DFT results

CrSrF$_{6}$ (R$\bar{3}$m, No. 166) was studied in rSCAN, where its net magnetization equals 0.25 Bohr magnetons per atom.
Within r²SCAN, PdYMg (P$\bar{6}$2m, No. 189) is found to have an atomic volume of 21.6 A^3/atom.
CdGeTeO6 (P-31m) was studied in rSCAN, where its density of states within about 0.4 eV of the Fermi energy equals 0.560 states/eV per atom.
C$_{4}$H$_{12}$Br$_{6}$O$_{4}$Ta$_{2}$ (P$\bar{1}$, No. 2) (-1.5% biaxial strain in the (001) plane) was studied in SevenNet-l3i5+D3(BJ) (machine-learned potential) (remark: doubtful: it relaxed to a cell whose proportions differ from the given one's by over 8%), where its strain-induced change in total energy equals 0.644 meV atom⁻¹ and its ⟨σ$_{∥}$⟩ (tension positive) equals -0.490 GPa.
CdI2-type SiS$_{2}$ was studied in vdW-DF2 (remark: doubtful), where its harmonic average of the effective mass of holes over crystal directions equals 1.202 mₑ.
HfSeTe (P21/m) was studied in rev-vdW-DF2, where its density of states within about 0.2 eV of the Fermi energy equals 0.162 states/eV per atom.
NiGaGe2O6 (R3) was studied in GGA-PBEsol, where its atomic volume equals 9.9 A^3/atom.
Within DFT-LDA, AlLaSrO$_{4}$ (I4mm, No. 107) is found to have an average electron effective mass of 0.65 mₑ.
Within GW (G0W0@PBE), KCN$_{5}$O$_{2}$ (Cc, No. 9) is found to have a theoretical minimum direct band gap of 6.359 eV.
Within TASK, chalcopyrite GaCuS$_{2}$ is found to have a harmonic average of the effective mass of holes over crystal directions of 0.573 mₑ. When it is measured, the hole mass is 0.69 m_e (chalcopyrite).
Mo$_{2}$Sr$_{3}$Se$_{7}$ (I4/mmm, No. 139) was studied in HSE, where its theoretical bandgap equals 0.00 eV.
HfAlLaO$_{5}$ (C2/c, No. 15) was studied in r²SCAN, where its average electron effective mass equals 0.68 mₑ.
BiEu$_{2}$Sb$_{2}$ (Immm, No. 71) (at 2 GPa) was studied in r²SCAN, where its net magnetization equals 2.73 Bohr magnetons per atom.
Within HISS, Ni$_{3}$Fe$_{2}$Co$_{2}$ (Cm, No. 8) is found to have a theoretical bandgap of 0.00 eV.
Within GGA-PBEsol, ordered Al$_{2}$Zr$_{0.5}$Hf$_{0.5}$O$_{5}$ (Amm2, No. 38) is found to have a heat of formation of -3.15 eV/atom.
Ir$_{3}$Ge (Pm$\bar{3}$m, No. 221) (on the lattice of Ni3Ge) was studied in r²SCAN, where its elastic stiffness constant C$_{44}$ equals 439.2 GPa, its Poisson's ratio (Hill) equals 0.354, its speed of sound (longitudinal, polycrystalline) equals 7.370 km s⁻¹, its polycrystalline transverse sound velocity equals 3.504 km s⁻¹ and its Debye temperature (elastic) equals 527.4 K.
SnZrSr$_{2}$O$_{6}$ (Pmm2, No. 25) was studied in r2SCAN+rVV10, where its average electron effective mass equals 0.37 mₑ.
Mo$_{2}$Ti$_{2}$C$_{3}$ (R$\bar{3}$m, No. 166) was studied in PBEsol+DMFT, where its maximum dynamically screened moment of a d shell in the paramagnetic state equals 0.103 μB, its largest instantaneous d-shell magnetic moment equals 1.726 μB and its effective mass enhancement equals 1.115.
Co$_{3}$MoSi$_{5}$ (I$\bar{4}$m2, No. 119) was studied in DFT-LDA, where its atomic volume equals 12.8 A^3/atom.
BeTiIrGa (F-43m) was studied in PBEsol+DMFT, where its maximum dynamically screened moment of a d shell in the paramagnetic state equals 0.028 μB and its largest instantaneous d-shell magnetic moment equals 1.603 μB.
BaSbO3 (C2/m) (+2.25% uniaxial strain along [001], other dimensions held) was studied in HSE (remark: doubtful: the k-points may have missed a band edge, or a crossing of bands), where its theoretical bandgap equals 1.57 eV. Measurements on unstrained BaSbO3 (breathing-distorted cubic perovskite, Fm-3m) find a smallest direct gap of 2.54 eV (powder, 300 K, diffuse reflectance spectroscopy).
AgCo$_{3}$Ru (R3m, No. 160) was studied in PET-OMat-S (machine-learned potential) (remark: without LO-TO splitting), where its highest-frequency Γ mode without LO–TO splitting equals 266 1/cm.
Rb2Ge2PAs (P3m1) was studied in PET-MAD-S 1.6 (machine-learned potential), where its Voigt–Reuss–Hill shear modulus equals 24.89 GPa, its Young's modulus (Voigt–Reuss–Hill average) equals 60.57 GPa, its elastic stiffness constant C$_{11}$ equals 66.78 GPa, its elastic stiffness constant C$_{12}$ equals 18.67 GPa, its elastic stiffness constant C$_{13}$ equals 20.61 GPa and its elastic stiffness constant C$_{33}$ equals 67.40 GPa.
NbKSe$_{3}$ (Pm$\bar{3}$m, No. 221) was studied in SCAN, where its atomic volume equals 26.3 A^3/atom.
Within PBEsol+SOC, PdMnSeS$_{3}$ (Cm, No. 8) is found to have a theoretical bandgap of 0.00 eV.
Within EAM (force field), Ni$_{3}$PtCuCo$_{3}$ (Fmmm, No. 69) is found to have a Voigt–Reuss–Hill shear modulus of 67.89 GPa, a Young's modulus (Voigt–Reuss–Hill average) of 181.4 GPa, a Poisson's ratio (Hill) of 0.336, a speed of sound (longitudinal, polycrystalline) of 4.958 km s⁻¹, a polycrystalline transverse sound velocity of 2.462 km s⁻¹ and a Debye temperature (elastic) of 366.2 K.
Sn$_{2}$Hg$_{5}$S$_{7}$ (C2/m, No. 12) (at 2 GPa) was studied in DFT-LDA, where its density of states within about 0.4 eV of the Fermi energy equals 0.244 states/eV per atom.
AgSnGe2Te4 (P2/m) (+0.75% uniaxial strain along [010]) was studied in r²SCAN, where its lattice parameter a equals 7.340 Å, its unit cell dimension b equals 4.270 Å, its cell parameter along the c axis equals 7.375 Å, its volumetric mass density equals 6.719 g cm⁻³, its average nearest-neighbor distance equals 2.974 Å and its minimum first-shell coordination distance d$_{min}$ of Te equals 2.941 Å.
AlHgCuSe$_{3}$ (Cm, No. 8) was studied in SevenNet-l3i5 (machine-learned potential), where its heat of formation equals -0.48 eV/atom.
Within PET-OMat-S (machine-learned potential), Ag$_{4}$Mg$_{2}$Sr (I4/mmm, No. 139) (+2% uniaxial strain along [110]) is found to have an atomic volume of 22.1 A^3/atom.
Pt$_{5}$Mo$_{3}$ (Pbam, No. 55) was studied in r²SCAN, where its volumetric mass density equals 17.22 g cm⁻³, its average nearest-neighbor distance equals 2.723 Å, its lattice parameter a equals 5.598 Å, its unit cell dimension b equals 11.27 Å, its cell parameter along the c axis equals 3.862 Å and its closest interatomic contact involving platinum equals 2.734 Å.
Within GGA-PBEsol, ordered Hf$_{0.5}$Ti$_{0.5}$NbO$_{4}$ (P2/m, No. 10) (remark: doubtful) is found to have a reflectivity at 589 nm of 8.785 %, an optical constant n at 589 nm of 1.842, an extinction coefficient at 589 nm of 0.034, an optical constant n at 193 nm of 2.067 and an extinction coefficient at 193 nm of 0.830.